Simulation summary

Task: estimate the DFT (PBE) result for Rb2ScAgBr6 [P4/mmm] (P4/mmm order with 33% unlike pairs).
Answer: density 3.843 g/cm³ and mean distance to the nearest neighbour 2.863 Å

Q: What does DFT (PBEsol) give for Hf4CN3 [R-3m]?
A: The density of states within about 0.2 eV of the Fermi level is 0.267 states/eV per atom and the energy relative to the C2/m (form 1) structure is 13.50 meV/atom.

Task: estimate the DFT (PBE) result for Cs2LiVP2 [Ibam].
Answer: volume 37 Å³ per atom

Q: What does DFT-LDA give for BaCaSb4O12 [P-31m]?
A: The theoretical band gap is 2.8 eV.

Task: estimate the DFT (PBEsol) result for Na2BeSiO4 [Pc].
Answer: mean distance from the Na site to its 4 nearest neighbours 2.328 Å

Task: estimate the DFT (PBEsol) result for VNbSe4 [Cmmm] (+2% biaxial strain in the (001) plane, other dimensions held).
Answer: mean distance to the nearest neighbour 2.488 Å, shortest distance from V to its first shell of neighbours 2.438 Å and longest distance from V to its first shell of neighbours 2.550 Å

Task: estimate the rigid-ion Morse (force field) result for ZrGeSi2O8 [C2].
Answer: shear modulus (Hill average) 12.39 GPa, Young's modulus (Hill average) 16.62 GPa, Poisson's ratio (Hill average) -0.329, longitudinal speed of sound in a polycrystal 2.578 km/s, transverse speed of sound in a polycrystal 2.036 km/s and elastic Debye temperature 255.3 K

Task: estimate the DFT (PBE) result for Cd2SbI [R-3m].
Answer: density of states within about 0.2 eV of the Fermi level 0.302 states/eV per atom and mean Fermi velocity 6.931 10⁵ m/s

Task: estimate the rigid-ion Morse (force field) result for magnesium aluminate spinel (-1% biaxial strain in the (001) plane).
Answer: volume 9 Å³ per atom
When unstrained MgAl2O4 (Fd-3m) is measured, the volume is 9.45 Å³/atom (diffraction).

Task: estimate the DFT (PBE) result for α-V2O5 [Pmmn] (remark: doubtful: it includes the strain energy of another functional's geometry).
Answer: formation energy -2.2 eV per atom
When it is measured, the formation enthalpy is -1559 kJ/mol (298 K).

Task: estimate the PW91 result for In2GaAlN4 [Ama2] (remark: doubtful: it includes the strain energy of another functional's geometry).
Answer: energy relative to the I-4 order 21.06 meV/atom

Q: What does DFT-LDA give for TiSO5 [Pnma]?
A: The theoretical smallest direct gap is 2.098 eV.